DFT results

crystal  symmetry  system  method  remark  result  expt.
PtTeCl2  #2  -  vdW-DF-cx  -  E_form -0.55 eV/atom  -
CaZrIr2  #123  -  SevenNet-l3i5 (machine-learned potential)  -  E_form -0.62 eV/atom  -
W2Se3Te  #156  +3% biaxial strain in the (0001) plane  r²SCAN+rVV10  -  strain along the (0001) plane normal -1.337 %  -
MnCuAl2  #123  -  HISS  -  net magnetization 0.86 μB/atom  -
Hf2S3Se  #6  -  r²SCAN+rVV10  without LO-TO splitting  ω_max(Γ) 325 cm⁻¹  -
AgRhO2  #194  -  M05-2X  -  theoretical bandgap energy 5.61 eV  AgRhO2 (R-3m): optical gap 1.7 eV (the onset of absorption, at an unstated temperature, by diffuse reflectance, on a powder in KBr)
TiPtAl2  #225  -  PBEsol  -  ΘD (elastic) 361.3 K  -
Sc4Co  #87  +1% biaxial strain in the (100) plane  WC  -  D(E) averaged from about 0.2 eV below to about 0.2 eV above EF 1.251 states/eV per atom  -
Tl2SnPbS3  #8  -  r²SCAN  -  electron band mass 0.23 m_0  -
Mn2Co4In3Ga3  #139  -  r²SCAN  -  D(E) averaged from about 0.4 eV below to about 0.4 eV above EF 0.642 states/eV per atom; spin polarization near the Fermi level -38.60 %; maximum local spin moment 3.726 μB  -
TaV2C2  #166  -  MACE-MPA-0 (machine-learned potential)  -  incompressibility 254 GPa  -
LaY2F3At6  #8  -  rVV10  -  incompressibility 30 GPa  -